DFT results

compound; symmetry; case; theory; volume [Å³ per atom]; measured
TaPdGe; P4/nmm; -; PET-MAD-S 1.6 (machine-learned potential); 16.7; -
Mn2O6SnTi; R3, #146; -; LDA; 10.6; -
Cd4SeTe3; Cm; Cm order with 46% unlike pairs; PET-OMat-S (machine-learned potential); 34.7; -
Ni3Sn2Sb2; Cm; -2% biaxial strain in the (001) plane; LDA; 17.0; -
Ni2PrSi3; P6/mmm, #191; -; PET-OMat-S (machine-learned potential); 14.9; -
SiC; P3m1; -; WC; 10.5; SiC (R3m): volume = 10.33 Å³/atom (diffraction)
Ag2O3; Fdd2; -1.5% uniaxial strain along [001]; PBEsol; 12.2; unstrained Ag2O3 (Fdd2): volume = 12.36 Å³/atom (diffraction)
Ge2Si4W3; Cm, #8; under 2 GPa; LDA; 13.6; -
CSiTiV; R3m, #160; under 6 GPa; revTPSS; 11.7; -
Al2NiPt; Pmn2_1, #31; -1% biaxial strain parallel to (100); SevenNet-0 (machine-learned potential); 13.9; -
BiIO2Sr; Cmcm, #63; -; PET-OMat-S+D3(BJ) (machine-learned potential); 22.7; volume = 22.80 Å³/atom (diffraction)
Ag7CuO4; R-3m, #166; -; CHGNet 0.3.0 (machine-learned potential); 17.9; -
Ag3Au; Cmmm, #65; uniaxial strain ε = +1.5% along [001]; EAM (force field); 16.9; -
simple cubic tin; -; -; PET-OMat-S (machine-learned potential); 29.4; Sn (I41/amd): volume = 27.05 Å³/atom (diffraction)
Ba2O6PbZr; P4/mmm, #123; -; PBEsol; 15.1; -
Cd4Mg2S3Se3; P3m1; -; PET-OMat-S (machine-learned potential); 27.0; -
BrMn2P; Cm, #8; uniaxial strain ε = +1% along [100]; PBE; 20.0; -
CuS; P42/mmc; +1% biaxial strain in the (001) plane; PET-MAD-S 1.6 (machine-learned potential); 17.9; unstrained CuS (P63/mmc): volume = 16.82 Å³/atom (55 K, diffraction)
zinc blende cuprous chloride; F-43m, #216; -1.5% biaxial strain parallel to (110); PBE+D3(BJ); 19.0; unstrained CuCl (F-43m): volume = 19.90 Å³/atom (diffraction)
BaO2STi; P4/mmm, #123; under 7.5 GPa; PBEsol; 15.0; -
AlW3; Immm, #71; uniaxial strain ε = +1.2% along [001]; PBE; 15.9; -
ordered Mg0.5Zn0.5SnO3; R3, #146; under 2 GPa; SevenNet-0 (machine-learned potential); 11.7; -
ordered Si0.5Ge0.5; Cm, #8; under 2 GPa; PBE; 22.4; -
ordered NbZr0.5Ti0.5O4; Pmm2, #25; -; PET-OMat-S (machine-learned potential); 10.9; -
AgCeCuGe2; I-4m2, #119; -; PBE; 19.3; -
BiP (bismuth phosphide); R3m, #160; -; r2SCAN; 26.1; -
Ni2InAs; Pmn21; -; r2SCAN; 14.9; -
AlCl2 (aluminum dichloride); Pnna, #52; -; r2SCAN; 29.7; -
GeN2OSi; Cc, #9; uniaxial strain ε = -1% along [100]; PET-MAD-S 1.6+D3(BJ) (machine-learned potential); 12.5; -
ordered W0.25Mo0.75; Cmmm, #65; -; PET-OMAD-S (machine-learned potential); 15.4; -
wurtzite InN; P63mc; +3% biaxial strain in the (0001) plane; MACE-MPA-0 (machine-learned potential); 16.8; unstrained InN (P63mc): volume = 15.39 Å³/atom (diffraction)
Al2CoNi; P4/mmm, #123; -; PET-OMAD-S (machine-learned potential); 11.5; -